Computed values

Ga$_{2}$FeTe$_{4}$ (P-42m), +1% biaxial strain parallel to (001) by DFT-PBE => net spin moment 0.00 μB per atom
Na$_2$MnSnTe$_4$ (No. 8), +3.6% shear, axes [010] and [100] by MACE-MPA-0 (machine-learned potential) => energy relative to the unstrained structure 0.759 meV/atom, τ$_{shear}$ 0.220 GPa
BiSbSeTe$_{2}$, two-dimensional crystal by DFT-r2SCAN (remark: doubtful) => hole effective mass (harmonic mean over directions) 0.278 m₀
Ni$_{2}$Co$_{2}$Ti$_{3}$Si$_{5}$ (Pmm2), +3% biaxial strain parallel to (001) by DFT-PBE => cell parameter a 3.947 Å, unit cell dimension b 4.015 Å, c 11.07 Å, ρ$_{calc}$ 4.915 g/cm^3, average nearest-neighbor distance 2.389 Å, shortest Ti nearest-neighbour distance 2.376 Å
NiCrSe$_{2}$ (P-3m1) by WC => computed energy band gap 0.00 eV
TiSiC$_{2}$ (P-4m2) by DFT-PBEsol => average volume per atom 11.6 A^3/atom
aluminum antimonate (P3$_{1}$21), +3% biaxial strain parallel to (0001) by PET-OMAD-S (machine-learned potential) => average volume per atom 16.3 A^3/atom
AgLaNCl (R3m), +3% biaxial strain in the (0001) plane, other dimensions held by HSE06@PBE => computed minimum direct energy gap 3.392 eV
hcp cadmium, pressure: 6 GPa by PBEsol+D3(BJ) => average volume per atom 18.5 A^3/atom; vs expt.: Cd (P63/mmc) at ambient pressure: volume 21.59 Å³/atom (diffraction)
Au$_{3}$AgO$_{2}$ (R-3m) by DFT-PBEsol (remark: doubtful) => c 9.935 Å
Ni$_{4}$SiGe$_{3}$ (Pm), under +2.4% shear between [001] and [100] by WC => computed energy band gap 0.00 eV
NiCo$_{5}$Fe$_{6}$ (Cmmm), +1% biaxial strain parallel to (001), zero out-of-plane strain by DFT-r2SCAN => DOS within ~0.4 eV of E$_{F}$ 0.622 states/eV per atom, spin polarisation in the vicinity of the Fermi level -56.16 %, maximum local spin moment 3.126 Bohr magnetons, energy relative to the unstrained structure 2.762 meV/atom, average in-plane normal stress (+ tensile, − compressive) 3.950 GPa
NaLaPb2O6 (P4/mmm) by MACE-MPA-0 (machine-learned potential) => Voigt–Reuss–Hill shear modulus 49.93 GPa, Young's modulus (Voigt–Reuss–Hill average) 131.5 GPa, elastic stiffness coefficient c$_{11}$ 218.0 GPa, elastic stiffness coefficient c$_{12}$ 61.29 GPa, elastic stiffness coefficient c$_{13}$ 75.64 GPa, elastic stiffness coefficient c$_{33}$ 218.3 GPa
bcc iron, pressure: 2 GPa by DFT-r2SCAN => elastic-constant Debye temperature T$_{D}$ 423.5 K; vs expt.: Fe (Im-3m) at ambient pressure: Debye temperature 453 K (calorimetric, fitted to heat capacity curve)
Zn$_{3}$MgO$_{4}$ (I-42m) by PBE0@PBE => computed energy band gap 3.84 eV; vs expt.: Mg0.25Zn0.75O (alloy, wurtzite, P63mc): band gap 3.8 eV (film, 300 K, optical absorption)
PtNi (I4$_{1}$/amd) by DFT (LDA) => DOS within ~0.2 eV of E$_{F}$ 1.631 states/eV per atom, mean Fermi speed 2.370 10⁵ m/s, spin polarisation in the vicinity of the Fermi level -44.69 %, maximum local spin moment 0.670 Bohr magnetons; vs expt.: Ni0.5Pt0.5 (alloy, Fm-3m): ordered moment 0.28 μB (for Ni, magnetic diffuse neutron scattering)
Au$_{6}$K$_{4}$S$_{5}$ (P31m) by PET-OMat-S (machine-learned potential) (remark: without LO-TO splitting) => ω$_{max}$(Γ) 346 cm-1
MnLi$_{6}$B$_{4}$O$_{10}$ (P-1) by DFT-r2SCAN => net spin moment 0.24 μB per atom
PbFCl (P6$_{3}$/mmc) by SCAN (remark: doubtful) => average electron effective mass 0.42 m₀
BaSrZr2O6 (P4/mmm) by DFT-PBEsol (remark: without LO-TO splitting) => ω$_{max}$(Γ) 796 cm-1
Li$_{4}$PCl (R-3m), -1.5% biaxial strain parallel to (0001) by GLLB-SC => computed minimum direct energy gap 2.826 eV
half-Heusler PtTiGe by DFT-PBEsol => minimum optical phonon frequency ω$_{min}$ at the Γ point (imaginary modes negative) 198.5 cm-1
Cd$_{2}$Ni$_{3}$Pd$_{3}$N$_{2}$ (P4mm) by DFT-PBE => ρ$_{calc}$ 9.397 g/cm^3, average nearest-neighbor distance 2.137 Å, cell parameter a 4.055 Å, c 8.039 Å, mean Cd-site bond distance (CN = 12) 2.861 Å
Hf3ZrO8 (P-42m) by DFT-PBE => average volume per atom 11.4 A^3/atom
2H-tungsten diselenide, -1.2% biaxial strain parallel to (0001) by PBE+D3(BJ) => ε$_{zz}$ (z normal to the (0001) plane) 0.471 %
ferroelectric orthorhombic hafnium oxide by HSE06@PBE => computed energy band gap 6.19 eV; vs expt.: HfO2 (amorphous): band gap 5.7 eV (electron energy loss spectroscopy)
anatase-type zirconia (I4$_{1}$/amd), +3% biaxial strain parallel to (001) by SCAN => energy relative to the unstrained structure 21.07 meV/atom, average in-plane normal stress (+ tensile, − compressive) 7.997 GPa
Mo$_{2}$Se$_{3}$Te (P3m1), -1.2% biaxial strain parallel to (0001) by PBE+D3(BJ) => computed minimum direct energy gap 1.004 eV; vs expt.: Mo2Se3Te (alloy, P63/mmc): optical gap 1.42 eV (1 layer, photoluminescence peak)
CdSnSe$_{2}$, two-dimensional crystal, uniaxial Δa/a$_{0}$ = +3%, with a the shortest lattice vector by DFT-PBE (remark: doubtful) => ionization potential (IP) 5.48 eV
wurtzite cadmium sulfide (P6$_{3}$mc), +1.2% biaxial strain parallel to (0001) by PBE0@PBE => computed energy band gap 2.80 eV; vs expt.: unstrained CdS (wurtzite, P63mc): band gap 2.5 eV
Ca3Mn2O7 (Cmcm), -3.6% uniaxial strain along [001] by DFT-PBE => hole effective mass (harmonic mean over directions) 2.220 m₀, maximum local spin moment 2.381 Bohr magnetons, energy relative to the unstrained structure 10.58 meV/atom, longitudinal stress in uniaxial tension (+) or compression (−) -8.376 GPa
FeRbH$_{4}$ (P4/mmm) by DFT-r2SCAN (remark: not the ground state) => DOS within ~0.4 eV of E$_{F}$ 0.568 states/eV per atom, maximum local spin moment 1.639 Bohr magnetons